[rSCAN] hexagonal CsC8 (cesium graphite) (space group P6/mmm, No. 191), (10-10) surface, 17.2 Å film: work function φ = 2.93 eV
[HSEsol] rhombohedral Pd (palladium) (space group R-3m, No. 166), (0001) surface, 4.5 Å film: calculated electronic band gap = 0.00 eV; vs measured: bulk Pd (Fm-3m): band gap 0 eV (a metal, no gap)
[HSE06 hybrid DFT] PtN2 (platinum pernitride), (001) film, about 12 Å thick: work function φ = 5.05 eV
[DFT (PBEsol)] trigonal Zr6CoSe2 (space group P31m, No. 157), V_Zr^0 (11-fold site), 27-atom cell, from the pure elements: defect formation enthalpy ΔH_f = 1.95 eV
[DFT (PBEsol)] MgSnP, (10-11) film, about 8 Å thick (on the ordered crystal's own axes), with Si for the outermost Sn: near-Fermi-level density of states (DOS, window half-width ≈ 0.2 eV) = 0.489 states/eV per atom
[AM05] tetragonal MgAuZn2 (space group I-4m2, No. 119), (100) surface, 8.1 Å film: work function φ = 3.67 eV
[DFT-LDA] hexagonal BaCuBi (space group P-6m2, No. 187): near-Fermi-level density of states (DOS, window half-width ≈ 0.4 eV) = 0.374 states/eV per atom
[MS2] BaMg2FeH8 (space group P-3m1), (10-10) surface, 7.8 Å film: calculated smallest valence-to-conduction band gap at the same k-point = 2.564 eV
[PET-OMat-S+D3(BJ) (machine-learned potential)] Hg4Se3S (space group Pm): maximum zone-centre vibrational frequency of the computational cell = 298.2 1/cm
[optPBE-vdW] orthorhombic Mg2SiO4 (magnesium orthosilicate) (space group Cmc21, No. 36), Ge_Mg (6-fold site), 1 in 20: substitutional energy = 5.42 eV
[r²SCAN+SOC] cubic Ag3Te (space group Pm-3m, No. 221), V_Te^0, 32-atom cell: near-Fermi-level density of states (DOS, window half-width ≈ 0.4 eV) = 0.235 states/eV per atom
[r2SCAN meta-GGA] trigonal HfB2 (hafnium diboride) (space group P-3m1, No. 164), Sn_Hf, 1 in 18: a-axis length = 3.129 Å, lattice parameter c = 3.517 Å, average distance from the dopant site to its 12 nearest neighbors = 2.572 Å, per-atom volume change ΔV/V_0 = 0.637 %
[optB88-vdW] 1T-titanium disulfide (space group P-3m1, No. 164), Bi_S, 1 in 18 (remark: doubtful: it includes the strain energy of another functional's geometry): substitutional energy = 2.20 eV
[DFT (PBEsol)] monoclinic Y5IrRhO12 (space group C2, No. 5): near-Fermi-level density of states (DOS, window half-width ≈ 0.4 eV) = 0.383 states/eV per atom, electron spin polarization in an energy window around E_F = 2.74 %, arithmetic mean of the Voigt and Reuss shear moduli = 67.83 GPa, isotropic Young's modulus in the Voigt–Reuss–Hill (VRH) scheme = 178.4 GPa, maximum local spin moment = 0.603 μ_B, E_mix (ref. Y5Ir2O12 and Y5Rh2O12, both C2/m) = -10.04 meV per atom
[HSE06 hybrid DFT] tetragonal SrCuSF (space group P4/nmm, No. 129), (100) surface, 13.6 Å film: calculated electronic band gap = 2.66 eV; vs measured: bulk SrCuSF (P4/nmm): band gap 3.1 eV
[HSE06 hybrid DFT] monoclinic SrSe2 (space group C2/c, No. 15): calculated electronic band gap = 1.49 eV